Simulation summary

| Crystal | Symmetry | Case | Method | Result | measured |
|---|---|---|---|---|---|
| CdIn2Te4 | I-42m | start: r²SCAN | derived from G0W0 from r²SCAN | calculated abs(Eg(G0W0) − 1.7 eV) 0.12 eV | - |
| NiPdZn2 | Pmmm | - | DFT-r2SCAN | magnetic moment per atom 0.00 μB per atom | - |
| Zr5Sn2C3 | R-3m | - | r²SCAN+rVV10 | plasma frequency maximized over polarization directions 5.00 eV; largest minus smallest principal plasma frequency 2.25 eV | - |
| PaNi | Cmcm | - | DFT-PBEsol | magnetic moment per atom 0.00 μB per atom | - |
| Mg2Rh5ZnB2 | P4/mbm | - | DFT-r2SCAN | magnetic moment per atom 0.00 μB per atom | - |
| TiO | Pm-3m | - | DFT-r2SCAN | √⟨v_F²⟩ 3.34 10⁵ m/s | - |
| Li2NiC | P6/mmm | - | r²SCAN+rVV10 | mass per unit volume 3.00 g/cm3; cohesive energy per atom 3.81 eV/atom; density of states at the Fermi energy 0.26 per eV per atom | - |
| TlLuS2 | R-3m | - | DFT-HSE06 | calculated E_gap 1.72 eV | - |
| NaCe2N3 | Immm | - | DFT-r2SCAN | magnetic moment per atom 0.00 μB per atom | - |
| BaCa7Br8F8 | Pmm2 | - | vdW-DF3-opt2 | mass per unit volume 4.11 g/cm3; decomposition energy (negative if stable) 19 meV atom⁻¹ | - |
| PbO | I4/mmm | - | DFT-HSE06 | calculated E_gap 2.87 eV | PbO (tetragonal alpha-PbO (litharge), P4/nmm): band gap = 1.8 eV (single crystal, reflectivity) |
| LaI5 | P21212 | - | r²SCAN+rVV10 | V/N 41.7 Å³ per atom | - |
| Fe2Pd5In | P4/mmm | - | DFT-r2SCAN | ΔEf -0.31 eV/atom | - |
| β-MoGe2 | I4/mmm | - | DFT-r2SCAN | mass per unit volume 8.88 g/cm3; decomposition energy (negative if stable) 47 meV atom⁻¹; cohesive energy per atom 4.56 eV/atom; density of states at the Fermi energy 0.12 per eV per atom | density = 8.91 g/cm³ (β, MoSi2 type, calculated from X-ray cell) |
| Li4SnS4 | Pnma | - | G0W0 from r²SCAN | smallest direct quasiparticle gap from G0W0 on top of r2SCAN 4.28 eV; energy of the minimum direct gap above Eg in r²SCAN-based G₀W₀ 0.00 eV | band gap = 3.54 eV (orthorhombic) |
| PbBiO2Br | P3m1 | - | DFT-r2SCAN | magnetic moment per atom 0.00 μB per atom | - |